Crystal & Symmetry & Case & Theory & Remark & Result & measured \\
\hline
Sr₃ZnON₂ & P4/mmm, tetragonal & 600 K & r2SCAN & - & median free path (heat carriers) 10 nm; median speed (heat carriers) 2.6 km/s; median lifetime (heat carriers) 3.9 ps & - \\
proustite Ag₃AsS₃ & - & - & r2SCAN & without LO-TO splitting & highest zone-center phonon 363 cm-1 & highest zone-centre phonon = 364 cm⁻¹ (powder, 77 K, infrared absorption) \\
MgNb2B6 & P6/mmm & - & r2SCAN & - & resistivity at 300 K 13.0 μΩ cm & - \\
Zn₃TeS₂ & Cc, monoclinic & - & r2SCAN & - & powder d 16.0 pm/V; largest d with pump and harmonic polarised alike 22.3 pm/V; Miller ratio 0.105 pm/V & - \\
BiRhSe & P213 & - & r2SCAN+SOC & The undoped crystal's own electrons and holes change the coefficient by 10 μV/K or more up to 10¹⁸ per cm³ at 300 K, up to 10¹⁹ at 600 K and up to 10²⁰ at 900 K, and the second set's often at heavier doping and lower temperature too. Those values hang on the gap, and on giving electrons and holes the same relaxation time. r2SCAN usually makes a gap too narrow. HSE06 gives these bands a gap of 0.54 eV & undoped Seebeck coefficient (300 K) 236 μV/K; undoped Seebeck coefficient (600 K) 109 μV/K; undoped Seebeck coefficient (900 K) 47 μV/K & - \\
MgS₂ & Pa3̄, cubic & 300 K & r2SCAN & - & frequency below which heat is carried (50%) 97 cm-1; frequency below which heat is carried (90%) 212 cm-1 & - \\
BaZnSn & P6₃/mmc, hexagonal & - & PBEsol+SOC & - & resistivity at 300 K 72.0 μΩ cm & - \\
ScNi₂Si₂ & I4/mmm, tetragonal & - & r2SCAN & - & superconducting gap 0.020 meV; London penetration depth 45 nm; coherence length 3500 nm; Sommerfeld coefficient with phonon enhancement 11 mJ/(K² mol of formula units); states of both spins at Fermi level 0.67 per eV per atom; plasma energy 5.1 eV & - \\
wurtzite-stannite Ag₂HgSnS₄ & - & free carriers (electrons) & r2SCAN+SOC & The undoped crystal's own electrons and holes change the coefficient by 10 μV/K or more up to 10¹⁸ per cm³ at 600 K and up to 10¹⁹ at 900 K, and the second set's often at heavier doping and lower temperature too. Those values hang on the gap, and on giving electrons and holes the same relaxation time. r2SCAN usually makes a gap too narrow. HSE06 gives these bands a gap of 1.04 eV & Seebeck coefficient at 300 K (doping 1e+18 per cm³) -200 μV/K; Seebeck coefficient at 300 K (doping 1e+19 per cm³) -70 μV/K; Seebeck coefficient at 300 K (doping 1e+20 per cm³) -24 μV/K & - \\
Ca₂LuRuO₆ & P2₁/c, monoclinic & 600 K & r2SCAN & - & lattice thermal conductivity (a) 2.1 W/(m K); lattice thermal conductivity (b) 2.1 W/(m K); lattice thermal conductivity (c) 2.1 W/(m K) & - \\
GdBiO₄ & C2/c, monoclinic & - & r2SCAN & - & mean phonon frequency (Gd) 135 cm-1; mean phonon frequency (Bi) 147 cm-1; mean phonon frequency (O) 399 cm-1 & - \\
Ba4AgCuO6 & Cmcm & - & r2SCAN & - & highest mode slope 5.4 cm-1/GPa; highest mode Gruneisen parameter 0.72; least Gruneisen parameter of modes from 50 cm-1 0.2; bulk modulus 80 GPa & - \\